CaAg2Ge2 in I4/mmm, +2% uniaxial strain along [110], other dimensions held; PBEsol (remark: without LO-TO splitting); highest Γ-point phonon frequency 251 cm^-1
TiWVC3 in P3m1, +1% biaxial strain in the (10-10) plane; HSE06 (remark: without LO-TO splitting); highest Γ-point phonon frequency 691 cm^-1
α-PbO2-type magnesium dihydride, started as Pbcn; PBEsol (remark: without LO-TO splitting); highest Γ-point phonon frequency 1465 cm^-1
IrPdNi2Ge2 in P4mm; MACE-MPA-0 (machine-learned potential) (remark: without LO-TO splitting); highest Γ-point phonon frequency 265 cm^-1
Mg2Y2LuIn in P-3m1, +1.5% biaxial strain in the (0001) plane, other dimensions held; HSE06 (remark: without LO-TO splitting); highest Γ-point phonon frequency 240 cm^-1
Ta3In in P4/mmm, -1.2% biaxial strain in the (100) plane; PBEsol (remark: without LO-TO splitting); highest Γ-point phonon frequency 186 cm^-1
VRhZn in P4/nmm, -2% biaxial strain in the (001) plane; PBEsol (remark: without LO-TO splitting); highest Γ-point phonon frequency 350 cm^-1
Ga3P2Sb in I-4m2, at 3 GPa; PBEsol (remark: without LO-TO splitting); highest Γ-point phonon frequency 358 cm^-1; vs observed: Ga3P2Sb (alloy, F-43m): highest zone-centre phonon 335 cm⁻¹ (film, Raman scattering)
Sc2PBi in P63/mmc, at 2 GPa; r2SCAN (remark: without LO-TO splitting); highest Γ-point phonon frequency 312 cm^-1
Hf2GaN in P6_3/mmc, +1.5% uniaxial strain along [1-100], other dimensions held; PBEsol (remark: without LO-TO splitting); highest Γ-point phonon frequency 546 cm^-1
Mg3Y6Al2In in Immm, +4.5% shear strain between [010] and [001]; PET-OMAD-S (machine-learned potential) (remark: without LO-TO splitting); highest Γ-point phonon frequency 251 cm^-1
RhCuAl4 in R-3m; PBEsol (remark: without LO-TO splitting); highest Γ-point phonon frequency 302 cm^-1
ordered In0.75Al0.25As0.75Sb0.25 in Pmm2; HSE06 (remark: without LO-TO splitting); highest Γ-point phonon frequency 332 cm^-1
Ca3Sn2PbTe6 in C2/m, +1% biaxial strain in the (001) plane; PET-OMAD-S (machine-learned potential) (remark: without LO-TO splitting); highest Γ-point phonon frequency 163 cm^-1
KAgZn3O4 in Cm; MACE-MPA-0 (machine-learned potential) (remark: without LO-TO splitting); highest Γ-point phonon frequency 522 cm^-1
ordered P2Se0.5S0.5 in P-1; rVV10 (remark: without LO-TO splitting); highest Γ-point phonon frequency 483 cm^-1
Ti4Fe in I4/m, at 6 GPa; PBEsol (remark: without LO-TO splitting); highest Γ-point phonon frequency 302 cm^-1
ordered Cd0.8Zn0.2Se0.2Te0.8 in I-4m2; HSE06 (remark: without LO-TO splitting); highest Γ-point phonon frequency 183 cm^-1
Ni2Sn3 in P-3m1, on the lattice of Ni2In3; MACE-MPA-0 (machine-learned potential) (remark: without LO-TO splitting); highest Γ-point phonon frequency 198 cm^-1
BaPb2V6O18 in C2, +4.5% shear strain between [001] and [010]; PET-OMAD-S+D3(BJ) (machine-learned potential) (remark: without LO-TO splitting); highest Γ-point phonon frequency 963 cm^-1
Cr2FeAl in Pmmm, +2.4% biaxial strain in the (001) plane; PBEsol (remark: doubtful; without LO-TO splitting); highest Γ-point phonon frequency 440 cm^-1
CsNaS in P-6m2; PBEsol (remark: without LO-TO splitting); highest Γ-point phonon frequency 252 cm^-1
lithium triniobate (LiNb3O8) in Cm; r2SCAN (remark: without LO-TO splitting); highest Γ-point phonon frequency 964 cm^-1
TiMoSi3C5 in P3m1; PET-OMat-S (machine-learned potential) (remark: without LO-TO splitting); highest Γ-point phonon frequency 803 cm^-1
InAl3AsSb3 in Cm, at 2 GPa; PET-OMat-S (machine-learned potential) (remark: without LO-TO splitting); highest Γ-point phonon frequency 352 cm^-1
B3 beryllium monosulfide, -1% biaxial strain in the (110) plane; r2SCAN (remark: without LO-TO splitting); highest Γ-point phonon frequency 583 cm^-1
K2Na2SeTe in P4mm; PBEsol (remark: without LO-TO splitting); highest Γ-point phonon frequency 199 cm^-1
ScCuPtSn in F-43m; HSE06 (remark: without LO-TO splitting); highest Γ-point phonon frequency 227 cm^-1
CuAuSn in I4/mmm, +1.5% uniaxial strain along [110]; PBEsol (remark: without LO-TO splitting); highest Γ-point phonon frequency 183 cm^-1
AlHfBi in P4/nmm; HSE06 (remark: without LO-TO splitting); highest Γ-point phonon frequency 273 cm^-1
CdZnSi2SbP3 in P1, at 8 GPa; HSE06 (remark: without LO-TO splitting); highest Γ-point phonon frequency 542 cm^-1
Rb2NaLuF6 in I4/m; PBEsol (remark: without LO-TO splitting); highest Γ-point phonon frequency 493 cm^-1